Simulation summary

crystal  space group  system  method  computed widest gap in the density of states around E<sub>F</sub> [eV]  computed electronic gap between occupied and empty levels [eV]  experiment
orthorhombic ZrHfO<sub>4</sub>  Cmmm  Cu replacing Zr (CuZr), 1 in 4  HSEsol  4.135  0.000  -
trigonal HgSb<sub>2</sub>O<sub>6</sub>  P-31m  P replacing Sb (PSb), 1 in 6  HSE06@PBE  2.175  2.175  -
GaAlO3  R-3  Sn substituting for Ga, 1 in 8  LDA  3.276  0.000  GaAlO3 (alloy, R-3c): band gap 6.45 eV (film, XPS energy-loss onset)
orthorhombic Ga<sub>3</sub>AsN<sub>2</sub>  Cmc2<sub>1</sub>  -  r²SCAN  1.773  1.773  -